compound; space group; system; theory; remark; theoretical smallest direct gap [eV]; observed
HfO5W; No. 31; -1% biaxial strain in the (010) plane; PBE0@PBE; -; 3.065; -
B1 zinc monoxide; -; +2% biaxial strain in the (111) plane; GW (G₀W₀@LDA); -; 2.885; unstrained ZnO (P63mc): band gap = 3.3 eV (298 K)
B2CS; No. 160; +2.4% biaxial strain in the (11-20) plane, other dimensions held; PBEsol; -; 2.604; -
ordered Si0.5Ge0.5; No. 51; -; HSE06; -; 1.182; -
GeO8SiSn2; No. 82; -0.8% biaxial strain in the (110) plane; revTPSS; -; 1.870; -
hexagonal gallium monosulfide; -; -; HSE06; -; 2.687; smallest direct gap = 3.05 eV
MoSeTe; No. 186; -; GW (G₀W₀@PBE); -; 1.535; -
BiSb3Se2Te4; No. 8; +0.8% biaxial strain in the (001) plane; HSE06@PBE; doubtful: the gap is so narrow that the bands may be crossed or inverted; 0.116; -
GaAl2P3; P3m1; -2.4% biaxial strain in the (0001) plane, other dimensions held; PBE0@PBE; -; 4.130; -
AlB3N3P; No. 44; at 6 GPa; GW (G₀W₀@PBE); -; 2.830; -
GeLi2O6W; No. 148; +1.2% biaxial strain in the (10-10) plane; HSE06@PBE; -; 4.574; -
GeO6SiZr; No. 3; -; TPSS; -; 5.166; -
ordered W0.5Mo0.5S2; -; sheet; PBE+U; -; 1.556; -
AlAsIn4P4; No. 8; on the lattice of In4AlP4Sb; PBE0; -; 1.695; -
GeMg2O6Si; No. 9; -; MS2; -; 4.224; -
Cd4SeTe5Zn2; No. 25; -; PBE0@PBE; -; 2.216; -